## AsNaRu (P2₁/c)
r2SCAN meta-GGA results
calculated band gap: 0.00 eV

## BeLiN (P6₃mc)
r2SCAN+rVV10 results
net spin moment: 0.00 μB per atom

## Cl₂SeSr₂ (P3̄m1)
r2SCAN+rVV10 results
volume per atom: 29.0 Å³/atom

## Cl₄Cs₂F₂W (I4/mmm)
r2SCAN+rVV10 results
net spin moment: 0.00 μB per atom

## O₆P₂Sr (C2)
evGW0 results
calculated band gap: 9.11 eV
lab value: O6P2Sr (amorphous): optical gap = 6.8 eV (metaphosphate glass, thin sample, edge at 180 nm, VUV transmission edge)

## MnB (Pnma)
DFT (PBE) results
maximum on-site magnetic moment: 1.81 Bohr magnetons
magnetic polarization J: 1.25 T
magnitude of the spin polarization at the Fermi level: 18 %
energy gain of the FM state over the most stable alternative spin configuration: 47 meV per magnetic atom
lab value: MnB (orthorhombic FeB-type, Pnma): saturation moment per atom = 0.915 μB (ceramic, 5 K, SQUID magnetic hysteresis)

## AcCuCl4 (P4/nbm)
r2SCAN+rVV10 results
calculated band gap: 2.86 eV

## Lu3H3Te2Se (P3m1)
vdW-DF-cx results
ρ_calc: 9.37 g/cm3
formation energy ΔEcp relative to the most competing phases: 35 meV atom⁻¹